Simulation summary

According to MEAM (force field), C₂Si₃ (Imma) (pressurized to 3 GPa) (remark: doubtful: it relaxed to a cell whose proportions differ from the given one's by over 8%) has a volume per atom of 12 Å^3/atom.
At the MACE-MPA-0+D3(BJ) (machine-learned potential) level, ordered HgBe₂S₁.₅Se₁.₅ (P3m1) shows a volume per atom of 19 Å^3/atom.
At the r2SCAN+SOC level, HfWAg (P4/nmm) shows a volume per atom of 18 Å^3/atom.
According to PET-MAD-S 1.6+D3(BJ) (machine-learned potential), SiCl₃ (R3̄) ((0001) biaxial strain, ε = -0.8%) has a volume per atom of 28 Å^3/atom.
At the DFT (PBEsol) level, Nb₈Pt (Fmmm) shows a volume per atom of 17 Å^3/atom.
According to PET-OMAD-S (machine-learned potential), Li₂HgSiSe₄ (Pmn2₁) has a volume per atom of 24 Å^3/atom.
At the r2SCAN+D3(BJ)-ATM level, MoGe₂ (P6₂22) shows a volume per atom of 15 Å^3/atom. In the lab, MoGe2 (Pnma) shows a volume of 15.65 Å³/atom (diffraction).
At the r2SCAN+D3(BJ)-ATM level, TiNb₂Ru₄Al (R3̄m) ((0001) biaxial strain, ε = +2%) shows a volume per atom of 15 Å^3/atom.
According to r2SCAN meta-GGA, Mn₂IrRh₂PtAl₂ (P4̄m2) (P4̄m2 ordering, 33% unlike pairs) has a volume per atom of 14 Å^3/atom.
According to rev-vdW-DF2, P4SeO7 (P-1) (at 2 GPa) has a volume per atom of 14 Å^3/atom.
According to rVV10, C2CuN2Se2 (C2/m) (at 0.5 GPa) has a volume per atom of 18 Å^3/atom.
At the PET-OMat-S (machine-learned potential) level, Sc₆CrIr₅ (Immm) shows a volume per atom of 17 Å^3/atom.
At the PET-MAD-S 1.6 (machine-learned potential) level, InCuAl₂O₄ (P6̄m2) (-1.5% [112̄0] uniaxial strain) shows a volume per atom of 11 Å^3/atom.
At the r2SCAN meta-GGA level, La2LuNiAl3Ge2 (Amm2) (+1% uniaxial strain along [010]) shows a volume per atom of 21 Å^3/atom.
At the HSE06 hybrid DFT level, Mn₃Sn₂ (Pnma) (remark: doubtful) shows a volume per atom of 21 Å^3/atom.
At the PET-MAD-S 1.6 (machine-learned potential) level, ordered HfSi₁.₅Ge₁.₅C (R3m) shows a volume per atom of 18 Å^3/atom.